Calculated properties

At the r2SCAN+D4 level, AgInSe2 (space group R-3m) (-1.5% biaxial strain in the (11-20) plane) shows a density of states within about 0.2 eV of the Fermi energy of 0.212 states/eV per atom, a ⟨v_F⟩ of 3.630 10⁵ m/s, a ΔE vs. the undeformed cell of 3.578 meV/atom and a mean in-plane stress σ_∥ (positive = tensile) of -1.746 GPa.

According to N12, TiSi4TaC6 (space group P3m1, no. 156) ((10-10)-plane biaxial strain: +1.2%) (remark: doubtful: the average over energy may be far from the value at the Fermi level itself, and can even change the other way) has a density of states within about 0.4 eV of the Fermi energy of 0.184 states/eV per atom.

According to rSCAN, greenockite (CdS) has a volume per atom of 25 Å^3/atom. As measured, it has a volume of 25.12 Å³/atom (diffraction).

According to r2SCAN meta-GGA, Na2TlPSe4 (space group I-42m, no. 121) (under 6 GPa pressure) has a calculated E_gap of 2.1 eV.

According to PET-OMAD-S+D3(BJ) (machine-learned potential), GeS2 (space group Pna21, no. 33) has a mean κ_lat (T = 300 K) of 2.543 W/mK and an average lattice thermal conductivity of the isotopically pure crystal at 300 K of 2.579 W/mK.

According to r2SCAN meta-GGA, Pd3PtAg2S6 (space group P-3m1, no. 164) (under 16 GPa pressure) has a volume per atom of 16 Å^3/atom.

At the DFT (PBEsol) level, AgInS2 (space group P3m1, no. 156) shows a density of states within about 0.2 eV of the Fermi energy of 0.177 states/eV per atom.

At the r2SCAN meta-GGA level, WMoCuAl9 (space group P312, no. 149) (remark: doubtful) shows an ab-plane electron-phonon resistivity at 300 K of 223.0 μΩ-cm, a phonon-induced electrical resistivity in the c direction at 300 K of 225.1 μΩ-cm, a total EPC strength λ of 2.362 and an electron mean free path λ (300 K) of 2.289 nm.

According to DFT (PBEsol), La3Sn (space group Pm-3m, no. 221) has a volume per atom of 30 Å^3/atom. In the lab, La3Sn (Pm-3m) shows a volume of 33.65 Å³/atom (diffraction).

According to r2SCAN+SOC, BaCu4As2 (space group Cmmm, no. 65) (using the BaCu4P2 cell parameters) has a density of states within about 0.2 eV of the Fermi energy of 0.358 states/eV per atom.

At the HSE06 hybrid DFT level, YScInN3 (space group I4mm, no. 107) ((001)-plane biaxial strain: +0.8%) shows a calculated E_gap of 1.8 eV.

At the SevenNet-0 (machine-learned potential) level, W7Ir (space group C2/m, no. 12) shows a ΔE_f of -0.1 eV atom⁻¹.

According to r2SCAN0, CsSiS3 (space group P-1, no. 2) (uniaxially strained by +1.5% along [100], zero transverse strain) has a calculated minimum direct band gap of 4.447 eV.

According to BLYP, LaRu2GeP (space group I4mm, no. 107) has a density of states within about 0.2 eV of the Fermi energy of 0.452 states/eV per atom.

At the DFT (PBEsol) level, NbB4 (space group Immm, no. 71) (using the CrB4 cell parameters) (remark: without LO-TO splitting) shows a highest-frequency Γ mode without LO–TO splitting of 1122 1/cm.

According to MACE-MPA-0 (machine-learned potential), TaNb2Mn (space group Immm, no. 71) has a frequency of the lowest Γ-point optical mode (negative values denote imaginary frequencies) of 124.5 1/cm.

According to r2SCAN meta-GGA, TaTi2N3 (space group P31m) has a ρ_calc of 7.096 g/cm^3, a mean nearest-neighbor separation of 1.983 angstrom, a lattice parameter a of 5.563 angstrom, a lattice constant c of 5.566 angstrom and a mean distance d_avg of the 4 nearest atoms from the Ti site of 1.993 angstrom.

At the DFT (PBEsol) level, WP4 (space group C2/c, no. 15) shows a frequency of the lowest Γ-point optical mode (negative values denote imaginary frequencies) of 122.4 1/cm.

At the r2SCAN+rVV10 level, Ti4FeZn (space group P4/mmm, no. 123) shows a volume per atom of 15 Å^3/atom.

At the TASK level, Be2Si2P3Sb (space group C2, no. 5) shows a directional harmonic mean hole mass ⟨1/m_h*⟩⁻¹ of 0.285 m_e.

At the OFR2 level, Ba2TaO4 (space group I4/mmm, no. 139) shows a density of states within about 0.2 eV of the Fermi energy of 0.311 states/eV per atom.

At the r2SCAN+D3(BJ) level, InGaSTe (space group P-3m1, no. 164) (ε_biax = -1.5% in the (0001) plane, all other strains zero) shows a frequency of the lowest Γ-point optical mode (negative values denote imaginary frequencies) of 20.61 1/cm.

According to DFT (PBEsol), SrMg2TeO6 (space group R-3, no. 148) has a static relative permittivity of 12.

At the DFT (PBEsol) level, Ir2Ni (space group P-3m1, no. 164) (-1% [11-20] uniaxial strain) shows a frequency of the lowest Γ-point optical mode (negative values denote imaginary frequencies) of 98.90 1/cm.

At the DFT (PBEsol) level, Ca3W2N6 (space group I4/mmm, no. 139) (remark: without LO-TO splitting) shows a highest-frequency Γ mode without LO–TO splitting of 923 1/cm.

According to GW (G₀W₀@HSE06), CaGeO3 perovskite (space group Pnma) (-1.5% biaxial strain in the (100) plane) has a calculated minimum direct band gap of 5.394 eV.

According to r2SCAN meta-GGA, CoFe7 (space group Fm-3m, no. 225) (remark: doubtful) has a volume per atom of 12 Å^3/atom.

According to DFT (PBEsol), HfZrGe2O8 (space group Cm, no. 8) (using the HfTiGe2O8 cell parameters) has a frequency of the lowest Γ-point optical mode (negative values denote imaginary frequencies) of 83.50 1/cm.

According to r2SCAN meta-GGA, ScAl4As5 (space group I-4) (on the lattice of GaAl4As5) has a mean nearest-neighbor separation of 2.441 angstrom and a mean distance d_avg of the 4 nearest atoms from the Sc site of 2.589 angstrom.

At the DFT (PBEsol) level, BaAu2Sn2 (space group P21/m, no. 11) shows a G_VRH of 22.25 GPa, a Hill-averaged Young's modulus of 60.35 GPa, a Voigt-Reuss-Hill Poisson ratio ν_VRH of 0.356, a v_L (polycrystal) of 3.156 km/s, a transverse sound velocity v_t of the polycrystalline aggregate of 1.492 km/s and a Debye temperature Θ_D from the average sound velocity of 169.7 K.

According to DFT-LDA, Ge2PtSe6 (space group C2/m, no. 12) (remark: doubtful: it includes the strain energy of another functional's geometry) has a ΔE_f of -0.3 eV atom⁻¹.

At the PET-MAD-S 1.6 (machine-learned potential) level, CaRh3InGe (space group P-6m2, no. 187) shows a volume per atom of 19 Å^3/atom.